Simulation summary

[r2SCAN+U] CrPO₄ [Cmmm, No. 65]: rigidity modulus = 165 GPa, Young's modulus (Y) = 413 GPa
[r2SCAN+rVV10] BiTeI [R-3m, No. 166], temperature: 300: c-axis κ_lat at 300 K from first-principles Boltzmann transport (r²SCAN) = 0.61 W/m·K; vs lab value: BiTeI (P3m1): thermal conductivity 1 W/(m K) (polycrystal, 300 K, less the electrons' part, laser flash with Dulong-Petit heat capacity)
[Boltzmann equation in PET-MAD, on a structure that the potential relaxed and DFT didn't] Zn₈TeS₇ [F-43m, No. 216], temperature: 300: average κL at 300 K (MLIP, BTE) = 15.53 W/m·K, largest eigenvalue of the κl tensor at 300 K (MLIP + BTE) = 15.53 W/m·K, lattice thermal conductivity along the least conductive direction at 300 K (BTE, machine-learned potential) = 15.53 W/m·K, lattice thermal conductivity anisotropy ratio κ_max/κ_min at 300 K (BTE, machine-learned potential) = 1.00, mean lattice contribution to the thermal conductivity at 300 K with all elements monoisotopic (Boltzmann equation, machine-learnt potential) = 16.25 W/m·K, phonon ⟨Γ/ω⟩ at 300 K (MLIP, BTE) = 1.95 %
[r2SCAN+rVV10] TlSbSe2 [Fd-3m]: calculated band gap = 0.00 eV; vs lab value: TlSbSe2 (monoclinic, P21): band gap 0.82 eV (single crystal)
[r2SCAN] Ca₂Li₃N₂ [R-3m, No. 166]: mean atomic volume = 16.4 Å³/atom
[r2SCAN] Al4Si3O12 [I-42d]: calculated Eg^dir = 6.59 eV
[Boltzmann equation in r2SCAN+rVV10] Se₅S [C2/c, No. 15], temperature: 300: average lattice thermal conductivity at 300 K from the Boltzmann transport equation with r2SCAN = 0.81 W/m·K, 300 K lattice thermal conductivity (LTC) in the lowest-κ direction from r2SCAN Boltzmann transport calculations = 0.38 W/m·K, max/min LTC anisotropy at 300 K (DFT-r2SCAN + BTE) = 4.31, ⟨Γ/ω⟩ (phonon BTE, r2SCAN, 300 K) = 4.80 %, r2SCAN BTE coherent share of κ_lat at 300 K = 17.81 %
[r2SCAN] Al₂AgLiTe₄ [I-4, No. 82]: formation energy per atom = -0.65 eV per atom
[r2SCAN+rVV10] B₃N₃H₂ [P2₁/m, No. 11]: decomposition energy ΔEd (compound minus competing phases) = 73 meV atom⁻¹
[r2SCAN+U] TiFeBiSrO₆ [Pc, No. 7]: rigidity modulus = 64.9 GPa, Young's modulus (Y) = 167 GPa
[r2SCAN] Zr₁₂O₂₃ [P1, No. 1], (10-1) facet (remark: may be polar): γ_surf = 1.42 J/m²
[HSEsol] O₂F₂ [C2, No. 5]: formation energy per atom = 0.03 eV per atom
[r2SCAN] Sr5Ru2O9 [I4/mmm]: formation energy per atom = -2.42 eV per atom
[LDA] VHf₃B₈ [P6/mmm, No. 191]: K0 = 282 GPa
[r2SCAN] InTiS2 [P63/mmc], (0001) surface: γ_surf = 0.27 J/m²
[LDA] Sc3MgC [Pm-3m] (remark: the magnetic order is undecided): highest magnetic moment on any atom = 0.08 μB, magnetization = 0.08 T, Fermi-level spin polarization magnitude = 3 %, FM stabilisation energy against the most favourable competing order = 2 meV per magnetic atom
[r2SCAN] Al₇Hf₆ [R-3m, No. 166], (11-26) facet: E_vac − EF = 4.12 eV
[r2SCAN] Cu3Au-type PtNi₃: mass per unit volume = 12.97 g/cm^3, decomposition energy ΔEd (compound minus competing phases) = -10 meV atom⁻¹, cohesive energy Ec = 4.98 eV per atom, density of states at the Fermi energy = 1.28 per eV per atom
[r2SCAN] Ta₅TiC₆ [C2/m, No. 12]: rigidity modulus = 230 GPa, Young's modulus (Y) = 560 GPa; vs lab value: Ta5TiC6 (alloy, Fm-3m): Young's modulus 544 GPa
[fully quasi-harmonic phonons in HSE06 (with r2SCAN's k-mesh correction)] ScSbO₄ [Cmmm, No. 65]: mean linear thermal expansivity at T = 300 K from fully quasi-harmonic HSE06 phonons = 4.2 ×10⁻⁶ K⁻¹
[r2SCAN] IrCoSb₆ [Pn-3, No. 201]: mass per unit volume = 8.38 g/cm^3, decomposition energy ΔEd (compound minus competing phases) = 6 meV atom⁻¹, cohesive energy Ec = 3.66 eV per atom
[AMSET without the carriers' screening of phonons (r2SCAN's bands fitted to HSE06's, with spin-orbit coupling)] CaPb4Te5 [I4/m], temperature: 600, bands: hse06, carriers: holes, doping: 19: hole mobility at 600 K (AMSET) = 44 cm²/Vs, AMSET-calculated p-type mobility at 600 K along the axis with the second-highest mobility = 44 cm²/Vs, fraction of hole scattering due to polar phonons in the pure crystal at 600 K = 97 %, Fröhlich scattering rate for holes in the pristine material at 600 K = 140.7 per ps, hole mobility at p = 10¹⁹ cm⁻³ and 600 K (AMSET) = 43 cm²/Vs, σ (p = 10¹⁹ cm⁻³, 600 K, AMSET) = 69 S/cm
[HSE06+D3] SnAl₂ZnAs₄ [I-4, No. 82]: mean atomic volume = 23.2 Å³/atom
[r2SCAN] Bi₃La₄Sr₂O₄Te [P4/mmm, No. 123]: rigidity modulus = 22 GPa, Young's modulus (Y) = 58 GPa
[r2SCAN+rVV10] MoTi₂₃N₂₅Br₁₂F₁₁ [Pmm2, No. 25]: mass per unit volume = 3.88 g/cm^3, decomposition energy ΔEd (compound minus competing phases) = 71 meV atom⁻¹, cohesive energy Ec = 5.66 eV per atom
[r2SCAN] Nb₃RbSe₃ [P2₁/m, No. 11], (100) facet: E_vac − EF = 3.21 eV
[r2SCAN+rVV10] InBiO₃ [R3c, No. 161]: formation energy per atom = -1.60 eV per atom
[r2SCAN+rVV10] In₄Pt₃Pd [R3, No. 146]: formation energy per atom = -0.56 eV per atom
[AMSET without the carriers' screening of phonons (r2SCAN's bands fitted to HSE06's, with spin-orbit coupling)] LiMg2InSb4 [Pc], temperature: 600, bands: hse06, carriers: holes, doping: 19: hole mobility at 600 K (AMSET) = 36 cm²/Vs, AMSET-calculated p-type mobility at 600 K along the axis with the second-highest mobility = 34 cm²/Vs, fraction of hole scattering due to polar phonons in the pure crystal at 600 K = 96 %, Fröhlich scattering rate for holes in the pristine material at 600 K = 78.6 per ps, hole mobility at p = 10¹⁹ cm⁻³ and 600 K (AMSET) = 32 cm²/Vs, σ (p = 10¹⁹ cm⁻³, 600 K, AMSET) = 51 S/cm
[r2SCAN] TaBa₂O₄ [I4/mmm, No. 139]: transparency bandwidth above the lowest plasmon energy = 3.07 eV, hyperbolic window width ΔE = 0.41 eV, C* (CIE L*C*h) = 22, L* = 28, a* = 21, b* (yellowness/blueness) = -6
[r2SCAN] In₃PdRh₂Ge₄ [I4/mmm, No. 139], (110) facet: γ_surf = 1.00 J/m²
[Boltzmann equation in r2SCAN] Be₁₀Mn₄MgAs₁₀ [C2/m, No. 12], temperature: 300 (remark: without scattering by spins): orientationally averaged κ_lat at 300 K from r2SCAN = 3.26 W/m·K, 300 K lattice thermal conductivity (LTC) in the lowest-κ direction from r2SCAN Boltzmann transport calculations = 2.82 W/m·K, max/min LTC anisotropy at 300 K (DFT-r2SCAN + BTE) = 1.27